Q: What does r2SCAN+rVV10 give for TlAg<sub>2</sub>AuS<sub>2</sub> in C2/m?
A: The average volume per atom is 22.6 Å³ per atom.

Q: What does r2SCAN+rVV10 give for Zn<sub>2</sub>SnS<sub>4</sub> in I-42m?
A: The crystallographic density D<sub>x</sub> is 4.07 g cm⁻³, the signed distance to the hull of all other phases (positive above) is 49 meV per atom and the cohesive energy is 3.46 eV/atom.

Task: estimate the DFT (r2SCAN) result for HfCuSn in P6<sub>3</sub>/mmc.
Answer: crystallographic density D<sub>x</sub> 11.01 g cm⁻³, signed distance to the hull of all other phases (positive above) 14 meV per atom, cohesive energy 4.78 eV/atom and N(E<sub>F</sub>) 0.34 per eV per atom

Task: estimate the r2SCAN+rVV10 result for Li2MgHgSb2 in P-4m2.
Answer: average volume per atom 24.3 Å³ per atom

Task: estimate the DFT-PBE result for Ca3Hg in Pnma.
Answer: enthalpy of formation -0.31 eV/atom
Measurements on it find a formation enthalpy of -118 kJ/mol, or -0.307 eV/atom (298 K, Knudsen effusion mass spectrometry).

Task: estimate the DFT-PBE result for V<sub>6</sub>O<sub>13</sub> in C2/m.
Answer: enthalpy of formation -2.35 eV/atom
Experimentally, V6O13 (C2/m) has a formation enthalpy of -1062 kcal/mol (298 K).

Q: What does DFT-PBE give for wolframite-type MgMoO<sub>4</sub>?
A: The net magnetization is 0.00 μB/atom.

Task: estimate the r2SCAN+rVV10 result for K<sub>2</sub>MoO<sub>2</sub>S<sub>2</sub> in C2/c.
Answer: net magnetization 0.00 μB/atom

Q: What does hybrid DFT (HSE06) give for SrCd<sub>2</sub>TeO<sub>6</sub> in Pc?
A: The calculated E<sub>g</sub>^dir is 2.88 eV.

Task: estimate the BEEF-vdW result for rock-salt LaN in Fm-3m.
Answer: crystallographic density D<sub>x</sub> 6.72 g cm⁻³
Measurements on it find a density of 6.73 g/cm³.

Q: What does DFT (r2SCAN) give for BaSrWO5 in P21/m?
A: The crystallographic density D<sub>x</sub> is 5.84 g cm⁻³, the signed distance to the hull of all other phases (positive above) is 73 meV per atom and the cohesive energy is 6.13 eV/atom.

Task: estimate the DFT (r2SCAN) result for TaRu<sub>3</sub>C in Pm-3m.
Answer: net magnetization 0.00 μB/atom

Task: estimate the r2SCANh result for LaWN3 in R3c.
Answer: net magnetization 0.00 μB/atom

Q: What does DFT (r2SCAN) give for Cs<sub>4</sub>FeS<sub>2</sub>I<sub>2</sub> in Immm?
A: The crystallographic density D<sub>x</sub> is 3.88 g cm⁻³, the signed distance to the hull of all other phases (positive above) is 36 meV per atom and the cohesive energy is 3.14 eV/atom.

Q: What does DFT (r2SCAN) give for NbRuGe in Pnma (without spin polarization)?
A: The K<sub>0</sub> is 219 GPa.

Task: estimate the r2SCAN+rVV10 result for Bi<sub>3</sub>O<sub>4</sub>Br<sub>2</sub> in Cmmm (without spin polarization).
Answer: average volume per atom 18.4 Å³ per atom

Task: estimate the DFT (r2SCAN) result for Cs2TlBiBr6 in C2/m.
Answer: crystallographic density D<sub>x</sub> 4.60 g cm⁻³, signed distance to the hull of all other phases (positive above) 22 meV per atom and cohesive energy 2.75 eV/atom

Q: What does r2SCAN fit to orders, Monte Carlo give for orthorhombic LaFeO<sub>3</sub> (transition: Néel)?
A: The antiferromagnetic ordering temperature T_N by total-energy mapping is 781 K.
As measured, it has a Néel temperature of 480 °C.

Task: estimate the BEEF-vdW result for Li3FeSe2I2 in P-4m2 (compare: mixture).
Answer: formation energy calculated with the BEEF-vdW functional -0.918 eV/atom, formation energy uncertainty from the BEEF-vdW ensemble 0.104 eV/atom, uncertainty in the energy above the competing-phase mixture 60 meV per atom and ensemble probability of stability against decomposition into its competing phases 38 %

Q: What does DD-r2SCANH with spin-orbit coupling give for Th(SO<sub>4</sub>)<sub>2</sub> in I4/m?
A: The calculated electronic band gap is 9.56 eV.

Q: What does DFT (r2SCAN) give for MnCoGe in P4/nmm (remark: the magnetic order is undecided)?
A: The largest atomic magnetic moment is 3.15 μB, the spontaneous magnetization is 1.30 T, the spin polarization ratio at the Fermi energy (absolute value) is 13 % and the lowest energy among non-FM spin configurations, referenced to FM is 2.2 meV per magnetic atom.
In the lab, MnCoGe (TiNiSi type, Pnma) shows a saturation moment per atom of 1.38 μB (approximate). In the lab, MnCoGe (hexagonal Ni2In-type, P63/mmc) shows an ordered moment of 2.4 μB (for Mn, NMR).

Q: What does hybrid DFT (HSE06) give for CsTbCdSe3 in Cmcm (remark: 4f levels left out)?
A: The calculated electronic band gap is 3.09 eV.
Measurements on CsTbCdSe3 (Cmcm) find a band gap of 2.6 eV (single crystal, (001) face).

Task: estimate the DFT (r2SCAN) result for U4RhGa12 in Im-3m.
Answer: largest atomic magnetic moment 2.30 μB, spontaneous magnetization 0.00 T, spin polarization ratio at the Fermi energy (absolute value) 0.0 % and lowest energy among non-FM spin configurations, referenced to FM -76 meV per magnetic atom

Task: estimate the DFT (r2SCAN) result for Ag<sub>2</sub>ScInS<sub>4</sub> in R-3m.
Answer: net magnetization 0.00 μB/atom